Computed values

| compound | symmetry | case | experiment | method | remark | result |
|---|---|---|---|---|---|---|
| Au1 O2 Sc1 | #166 | - | - | a photodiode's simulation (drift-diffusion, with HSE06's gap and AMSET on r2SCAN's bands) | - | photodiode 3 dB bandwidth 6.60 GHz; bandwidth × quantum efficiency 6.60 GHz; saturation current density J_sat 423.0 A/cm²; quantum efficiency at a wavelength of 355 nm 100 % |
| Li1 Nd2 S3 | #71 | - | - | r²SCAN | - | heat of formation -2.14 eV/atom |
| NiHfBr6 | R3 | temperature: 300 | - | HSE06+D3 | without scattering by spins | highest principal lattice thermal conductivity at 300 K from the Peierls–Boltzmann equation with the HSE06 hybrid functional 1.91 W/(m K); mean lattice contribution to the thermal conductivity at 300 K with all elements monoisotopic (Boltzmann equation, HSE06) 1.48 W/(m K); HSE06 lattice thermal conductivity in the a direction at 300 K from the phonon BTE 1.91 W/(m K); κ_L along b at 300 K (BTE, HSE06) 1.91 W/(m K); lattice thermal conductivity along the c axis at 300 K (BTE, HSE06) 0.60 W/(m K) |
| La1 O3 Y1 (111) | #73 | - | - | r²SCAN | - | valence band maximum below the vacuum level 5.08 eV |
| Co3 Fe2 Ga1 | #164 | - | - | r²SCAN | - | heat of formation -0.25 eV/atom |
| K2 Pd3 S4 | #70 | - | - | r2SCAN+rVV10 | - | heat of formation -0.83 eV/atom |
| Mn3 Pd7 (110) | #12 | - | - | r²SCAN | - | workfunction 4.62 eV |
| Ba1 In3 Pd2 | #63 | - | - | r²SCAN | - | heat of formation -0.64 eV/atom |
| Ba3 O7 Pt2 | #9 | - | - | r²SCAN | the magnetic order is undecided | highest magnetic moment on any atom 0.31 μB; magnetization 0.06 T; min(E_non-FM) − E_FM 1 meV per magnetic atom |
| Be2 Cu1 Ga1 Se4 | #121 | - | - | derived from AMSET without the carriers' screening of phonons (r2SCAN's bands fitted to HSE06's, with spin-orbit coupling), and from the phonons' Boltzmann equation (r2SCAN) | - | ZT_max (p-type, T = 600 K, κ_ph scaled from 300 K) 0.101 |
| Ag1 Al1 Cd1 Te3 | #122 | - | - | r²SCAN | - | high-frequency dielectric constant ε_∞ (r2SCAN) 7.57 |
| Al1 As2 Na3 | #72 | - | - | PBEsol, with the gap widened to HSE06's | - | electronic part of the relative permittivity after widening the bandgap to that of HSE06 6.6; static permittivity ε_s (HSE06-corrected band gap) 14.8 |
| Ti6ZnSn | Pm-3 | - | - | r²SCAN | - | volume per atom 17.1 A^3/atom |
| monoclinic Sr2SiO4 | - | - | Sr2SiO4 (orthorhombic, Pnma): density = 4.5 g/cm³ (298 K) | r²SCAN | - | crystallographic density D_x 4.54 g/cm³; decomposition energy ΔE_d (compound minus competing phases) -59 meV/atom; cohesive energy 6.10 eV/atom |
| Po1 Se1 Y1 | #63 | - | - | r2SCAN+rVV10 | - | volume per atom 32.2 A^3/atom |
| Ga1 In1 Te1 (001) | #74 | - | - | r²SCAN | - | workfunction 3.99 eV |
| Al1 Fe1 La2 O6 | #14 | - | - | r2SCAN+U | - | highest magnetic moment on any atom 4.00 μB; magnetization 0.00 T; min(E_non-FM) − E_FM -12 meV per magnetic atom |
| B2 NiSi | - | - | NiSi (Pnma): volume = 12.15 Å³/atom (diffraction) | r²SCAN | - | volume per atom 11.0 A^3/atom |
| Ba3 Lu2 O6 | #139 | - | - | HSE06 | - | calculated band gap E_g 3.89 eV |
| LaRh3P | I4mm | (100) surface | - | r²SCAN | - | workfunction 3.84 eV |
| Ni2 O5 Zn1 | #12 | - | - | r²SCAN | the magnetic order is undecided | highest magnetic moment on any atom 1.18 μB; magnetization 0.27 T; magnitude of the spin polarisation of the Fermi-level density of states 100 %; min(E_non-FM) − E_FM 4 meV per magnetic atom |
| HfZrTi2As2 | I4mm | - | - | r²SCAN | - | magnetic moment 0.00 μB per atom |
| smithsonite (ZnCO3) | #167 | - | - | HSE06 | - | calculated band gap E_g 5.76 eV |
| Ca1 Sc2 Te4 | #12 | - | - | r2SCAN+rVV10 | - | modulus of rigidity 24 GPa; Young's modulus 59 GPa |